First-principles data

| formula | space group | case | theory | remark | result | experiment |
|---|---|---|---|---|---|---|
| B4NAs2Bi | I-4 | - | r2SCAN | - | mass per unit volume 6.725 g/cm^3; mean nearest-neighbour (NN) spacing 1.848 Å; unit cell dimension a 4.713 Å; lattice constant c 9.252 Å; avg. 1NN shell distance (B site) 1.641 Å | - |
| BaSrAg<sub>4</sub>Ge<sub>2</sub>Si<sub>2</sub> | Amm2, No. 38 | +3% isotropic strain within the (001) plane | WC | - | density of electronic states g(E) within roughly 0.2 eV on either side of the Fermi level 0.351 states/eV per atom | - |
| NiWO4 | P2/c | - | PBEsol | not the ground state | lowest optical phonon frequency at Γ (imaginary shown as negative) 97.85 cm^-1 | - |
| LiRuO<sub>3</sub> | P2<sub>1</sub>/m, No. 11 | - | optPBE-vdW | - | volume per atom 11.8 Å³/atom | - |
| orthorhombic tridymite (SiO2) | C2221 | - | Tersoff (force field) | - | volume per atom 15.7 Å³/atom | volume = 15.08 Å³/atom (diffraction) |
| Hf2NbC2 | R-3m | - | r²SCAN-L | - | volume per atom 14.2 Å³/atom | - |
| LuGeS | P4/nmm, No. 129 | - | PBEsol | - | E<sub>f</sub> -1.36 eV atom⁻¹ | - |
| CaHP | Pnma, No. 62 | - | PET-MAD-S 1.6 (machine-learned potential) | - | E<sub>f</sub> -0.85 eV atom⁻¹ | - |